compound, symmetry, system, method, remark, volume per atom [Å^3/atom], expt.
C40 tantalum disilicide, P6422, -, PBE, -, 14.6, volume 14.47 Å³/atom (diffraction)
monoclinic AlN3Sc2, C2/m, -, PBE, -, 10.6, -
tetragonal Cd2Co3Cu3N2, P-4m2, +2.4% isotropic strain within the (001) plane, r²SCAN, doubtful, 11.9, -
tetragonal CaO4Zn3, I-42m, -, PBEsol, -, 13.0, -
trigonal MgS2Se2Zn3, P3m1, -1.5% axial strain in the [0001] direction, MACE-MPA-0 (machine-learned potential), -, 22.6, -
tetragonal Al2AsP, P-4m2, -, PBE, -, 22.2, -
ZnSiN2, P3m1, +0.75% biaxial strain in the (0001) plane, PBEsol, -, 10.6, -
Ta2NbAsO10, Pm, at 10 GPa, MACE-MPA-0 (machine-learned potential), -, 13.1, -
tetragonal Cs2F4Fe, I4/mmm, -, PBE+U, -, 20.4, -
cubic K2O3Sn2, -, -0.8% isotropic strain within the (111) plane, WC, -, 20.1, unstrained K2O3Sn2 (R-3m): volume 21.28 Å³/atom (diffraction)
rhombohedral Ge2O6TiZr, R3m, -, PBE, -, 13.7, -
monoclinic GaInSeTe, P2/m, +0.8% axial strain in the [001] direction, r²SCAN, -, 25.9, -
trigonal strontium cerium oxide, P3m1, -, r²SCAN, -, 15.3, -
orthorhombic As3In4N, Pmm2, -2% isotropic strain within the (010) plane, LDA, -, 23.2, -
monoclinic HfNb3, P2/m, -, MACE-MPA-0 (machine-learned potential), -, 19.2, -
tetragonal Ba2O6TiZr, P4/mmm, -, SevenNet-l3i5 (machine-learned potential), -, 14.3, -